First-principles data

1. Hf$_{3}$TiS$_{3}$Se$_{5}$ [No. 6], ultrathin sheet, 1 layer: r2SCAN+D3(BJ) theoretical band gap 0.51 eV
2. alpha-ThCl$_{4}$: HSE06 hybrid DFT theoretical band gap 5.42 eV
3. MnGeS$_{4}$ [No. 12], ultrathin sheet, 1 layer: HSE06 hybrid DFT (remark: doubtful) theoretical band gap 0.37 eV
4. RbKCuAuCl$_{2}$Br$_{4}$ [No. 119]: r2SCANh theoretical band gap 0.88 eV
5. BaCa2Mg, (110) film, about 12 Å thick (on the ordered crystal's own axes), with Sr for the outermost Ca: DFT (PBEsol) theoretical band gap 0.00 eV
6. (100) MgZrSb surface [No. 129], 10.8 Å film: HSE12+SOC theoretical band gap 0.00 eV
7. ZrNiSi [No. 44]: HSE06 hybrid DFT theoretical band gap 0.00 eV
8. low cristobalite (SiO$_{2}$): SCAN theoretical band gap 6.16 eV [experiment: SiO2 (amorphous): band gap = 8.9 eV (approximate)]
9. InSbTe3 [Pnma], sheet, 3 layers: HSE06+D3(BJ) theoretical band gap 0.94 eV
10. (010) Ga$_{3}$AlSeTe$_{5}$ surface [No. 8], 4.1 Å film: DFT (PBEsol) theoretical band gap 1.48 eV
11. MgVO$_{3}$ [No. 63]: DD-PBE0 theoretical band gap 5.04 eV
12. AuCu2Zn [Pmmm]: r2SCAN+SOC theoretical band gap 0.00 eV
13. (100) YFe$_{4}$Si$_{2}$ surface [No. 136], 3.5 Å film: PBEsol+DMFT theoretical band gap 0.00 eV
14. (110) Zr$_{4}$CoAg surface [No. 123], 4.5 Å film: HSE06 hybrid DFT theoretical band gap 0.00 eV
15. Ba$_{8}$AuIn$_{2}$ [No. 12]: HSE12s theoretical band gap 0.00 eV
16. (100) NdRhSi$_{3}$ surface [No. 107], 4.2 Å film: mBEEF theoretical band gap 0.00 eV
17. Cd2SSe [Pmmn]: r2SCAN meta-GGA theoretical band gap 0.25 eV
18. (100) Ba$_{3}$GeO surface [No. 62], 15.1 Å film: HSE06 hybrid DFT theoretical band gap 0.25 eV [experiment: bulk Ba3GeO (orthorhombic inverse perovskite, Pnma): band gap = 0.58 eV (ceramic, 300 K, diffuse reflectance)]
19. InNbO$_{4}$ [No. 13]: evGW0@r2SCAN theoretical band gap 5.03 eV
20. (001) KAsF$_{6}$ surface [No. 12], 16.8 Å film: HSE12 theoretical band gap 9.08 eV
21. MgY4In3 [I4/mmm], (100) surface, 13.1 Å film: N12 theoretical band gap 0.00 eV
22. (100) Ti$_{8}$Ta surface [No. 139], 8.7 Å film: HSE06 hybrid DFT theoretical band gap 0.00 eV
23. (100) Ba$_{2}$GaSnAs surface [No. 11], 7.5 Å film: HSE06 hybrid DFT theoretical band gap 0.23 eV
24. (110) Cu$_{2}$HfS$_{3}$ surface [No. 12], 7.2 Å film: HSE06 hybrid DFT theoretical band gap 2.10 eV
25. (10$\bar{1}$0) Ti$_{3}$MoAl$_{2}$ surface [No. 164], 11.6 Å film: HSE06 hybrid DFT theoretical band gap 0.00 eV
26. AlBAs$_{2}$ [No. 115]: HSE06 hybrid DFT theoretical band gap 1.30 eV
27. Ag2Al [P21/m], (010) surface, 7.5 Å film: TM theoretical band gap 0.00 eV
28. Si$_{4}$CGe$_{3}$ [No. 25]: HLE17 theoretical band gap 0.00 eV
29. Ca$_{2}$MgPAs [No. 36]: DD-r2SCANH theoretical band gap 2.32 eV
30. RhSbO4 [I41md], (100) surface, 9.8 Å film: DFT (PBEsol) theoretical band gap 0.00 eV
31. ZrCoPt2 [I4/mmm]: DFT (PBEsol) theoretical band gap 0.00 eV
32. (100) Pb$_{7}$Se$_{6}$Te surface [No. 12], 13.6 Å film: r2SCAN meta-GGA theoretical band gap 1.17 eV